In the lab, Rb3BP2 (C2/c) shows a volume of 32.33 Å³/atom (diffraction).
Q: What does r2SCAN+rVV10 give for Rb3BP2 in C2/c, #15?
A: The volume per atom is 32.0 Å³ per atom.